MgSn6O7 in C2/m, No. 12 (cell parameters taken from MgZn6O7) was studied in DFT (LDA), where its calculated band gap E_g equals 0.00 eV.
HfZr2N3 in C2/m, No. 12 (C2/m site ordering, fraction of unlike pairs = 44%) was studied in DFT-PBEsol, where its calculated band gap E_g equals 0.00 eV.
Within PW91, GaAlSb2 in R3m, No. 160 ([1-100], [11-20] shear strain component = +3.38%) (remark: doubtful: the gap is so narrow that the bands may be crossed or inverted) is found to have a calculated band gap E_g of 0.07 eV.
Within PBE0@PBE, WMoTe4 in Pmma, No. 51 (uniaxially strained by +0.5% along [001]) is found to have a calculated band gap E_g of 1.81 eV.
In experiments on TiO2 (phase not stated), the band gap is 3.2 eV. titanium(IV) oxide (TiO2) in P3_221, No. 154 was studied in mBJ, where its calculated band gap E_g equals 4.35 eV.
InGaAlSb3 in Imm2, No. 44 was studied in HSE06@PBE, where its calculated band gap E_g equals 0.87 eV.
Within optB88-vdW, Al3B5Sb8 in P3m1, No. 156 is found to have a calculated band gap E_g of 0.00 eV.
CsBiZr2O6 in P4/mmm, No. 123 was studied in HSE06@PBE, where its calculated band gap E_g equals 3.38 eV.
When unstrained NbS2 (phase not stated) is measured, the band gap is 0 eV (a metal, no gap). NbS2 in P-3m1 (+3% biaxial strain in the (0001) plane) was studied in optB88-vdW, where its calculated band gap E_g equals 0.00 eV.
Within DFT-PBE, BaMnS3 in P6_3/mmc, No. 194 (AFM, alternating (0001) planes) is found to have a calculated band gap E_g of 0.25 eV.
In experiments on HfSe2 (P-3m1), the band gap is 1.22 eV (CdI2-type layered hexagonal, single crystal, 300 K, optical absorption). Within GW (G0W0 from PBE), 1T-HfSe2 in P-3m1 is found to have a calculated band gap E_g of 0.95 eV.
Within DFT-PBE, InGaAl2N4 in I-4 (at 7.5 GPa) is found to have a calculated band gap E_g of 2.33 eV.
As measured, MgZnO2 (alloy, P63mc) has a band gap of 4.5 eV (film). MgZnO2 in P3m1, No. 156 was studied in hybrid DFT (HSE06), where its calculated band gap E_g equals 3.14 eV.
IrPd3 in P-6m2, No. 187 (cell parameters taken from IrRh3) was studied in DFT-PBE, where its calculated band gap E_g equals 0.00 eV.
CoMnO3 in R-3 was studied in PBE+U, where its calculated band gap E_g equals 1.06 eV.
lithium chromite (LiCrO2) in C2/m, No. 12 was studied in DFT (LDA) (remark: doubtful), where its calculated band gap E_g equals 0.70 eV.